PBEsol+D3 gives a sheet of Ga2TeS in R3m (1 layer) (remark: doubtful) an electron affinity (EA) of 4.47 eV.
LDA gives Ga3P3H2 in R3m (remark: doubtful: it includes the strain energy of another functional's geometry) a formation energy from the elements of -0.25 eV atom⁻¹.
r²SCAN gives intermetallic TiNbRu4Al2 in R-3m an average DOS within approximately ±0.2 eV of the Fermi level of 0.525 states/eV per atom.
PBEsol gives MgHg3ZnTe5 in Imm2 (remark: without LO-TO splitting) a highest-frequency Γ mode without LO–TO splitting of 267 cm^-1.
PET-OMat-S (machine-learned potential) gives Ti_Nb in niobium carbide (NbC) in I4/mmm (under +0.75% of biaxial strain in the (001) plane, 1 in 16) a substitutional energy of -0.92 eV.
r²SCAN predicts that Al substituting for Mg in CuMg in Pm-3m (1 in 16) has a lattice constant a of 3.105 angstrom, a mean dopant-site bond length (CN = 8) of 2.588 angstrom and a relative change in volume per atom of -1.112 %.
PBEsol gives hexagonal BaTiO3 in P63/mmc (remark: doubtful: it includes the strain energy of another functional's geometry) a formation energy from the elements of -3.22 eV atom⁻¹. In the lab, BaTiO3 (P4mm) shows a formation enthalpy of -1659.8 kJ/mol (298 K).
PBEsol gives AlGaV2Se8 in C2 an avg. distance from Ga to its 4 NNs of 2.425 angstrom and an avg. distance from Al to its 4 NNs of 2.407 angstrom.
PBE gives barium manganese tin oxide (Ba2MnSnO6) in P-3m1 a calculated band gap of 1.65 eV.
PBEsol gives titanium tantalum silicide (TiTaSi4) in F222 a mean atomic volume of 14.0 Å³/atom.
PBEsol gives Ge_Se^{0} (next to 3 Ge and 3 Se) in GeSb2Se4 in R-3m (28-atom cell) an average outward breathing displacement of the defect's nearest neighbours of -0.113 angstrom and a maximum change in position of a host atom of 0.315 angstrom.
PBEsol predicts that the (11-20) face of TaSi3C4 in P3m1 (7.8 Å film) has a workfunction of 4.30 eV.
HSE06 gives the (100) face of InAl2PAs2 in Imm2 (4.1 Å film) a calculated band gap of 2.60 eV.
HSEsol predicts that a 2D sheet of Sb2SeTe2 in R3m (3 layers) has a calculated band gap of 0.23 eV. In experiments on bulk Sb2SeTe2 (alloy, R-3m), the band gap is 0.24 eV (300 K, infrared transmission).
PBEsol predicts that a (11-20)-oriented slab of indium nitride (InN) (about 7 Å thick, with Al for the outermost In) has an electron affinity (EA) of 4.38 eV.
PBE predicts that the (100) face of MnP-type NiSi (5.1 Å film) has an average DOS within approximately ±0.2 eV of the Fermi level of 0.751 states/eV per atom.
SevenNet-l3i5 (machine-learned potential) gives Sn_Ga (next to 4 Sb) in Ga3AsSb2 in P3m1 (1 in 12) a substitutional energy of 0.60 eV.
revPBE gives the (001) face of NaCl-type TlI (7.1 Å film) an E_vac − E_VBM of 5.45 eV. As measured, TlI (Cmcm) has an ionisation energy of 5.6 eV (photoelectric emission).
PBE predicts that v_B^{0} in a sheet of BN (under +1.6% of biaxial strain in its plane, 32-atom cell) has a total spin moment ms of the cell of 3 μ_B and a maximum local spin moment of 0.545 μ_B.
RPBE predicts that the (11-20) face of CSi3 in P3m1 (6.8 Å film) (remark: doubtful: it includes the strain energy of another functional's geometry) has a surface energy per unit area of 0.51 J/m2.
PBEsol gives Al8N2As4SbP in Fmm2 a mean atomic volume of 19.1 Å³/atom.
PBE gives a (001)-oriented slab of intermetallic AuGa (about 10 Å thick, with Zn for the outermost Ga) (remark: doubtful) an average DOS within approximately ±0.2 eV of the Fermi level of 0.333 states/eV per atom.
PET-OMat-S (machine-learned potential) gives hafnium nickel silicide (HfNiSi2) in Pmn2_1 a mean atomic volume of 14.2 Å³/atom.
r²SCAN predicts that B1 YAs has a mean atomic volume of 24.7 Å³/atom. In the lab, it shows a volume of 24.21 Å³/atom (diffraction).